Calculated properties

[DFT (LDA)] rhombohedral AgAsSe₂ (R3̄m): lattice constant a = 3.840 Å, lattice constant c = 18.763 Å; vs observed: a = 3.915, c = 20.376 Å (diffraction)
[r²SCAN0] scheelite-type NaIO₄: lattice constant a = 5.290 Å, lattice constant c = 11.711 Å; vs observed: a = 5.32, c = 11.93 Å (scheelite type)
[vdW-DF3-opt2] fcc Cs: lattice constant a = 7.498 Å
[r²SCAN+D4] B27 TiSi: lattice constant a = 6.486 Å, lattice constant b = 3.623 Å, lattice constant c = 4.977 Å; vs observed: a = 6.55, b = 3.64, c = 4.99 Å (published cell of synthetic TiSi, on the paper's own axes)
[r²SCAN+rVV10] cubic CsSnCl3 (Pm-3m): lattice constant a = 5.521 Å; vs observed: a = 5.589 Å (powder XRD)
[rev-vdW-DF2] InZr₂C MAX phase: lattice constant a = 3.350 Å, lattice constant c = 15.000 Å; vs observed: a = 3.34, c = 14.91 Å (MAX phase)
[revPBE+D3] orthorhombic RhGe (Pnma): lattice constant a = 5.685 Å, lattice constant b = 3.173 Å, lattice constant c = 6.494 Å; vs observed: a = 5.7, b = 3.25, c = 6.48 Å (diffraction, on the paper's own axes)
[revPBE] Dy4GaSbS9 (Aea2): lattice constant a = 13.638 Å, lattice constant b = 14.023 Å, lattice constant c = 14.362 Å; vs observed: a = 13.476, b = 13.81, c = 14.011 Å (293 K, diffraction, on the paper's own axes)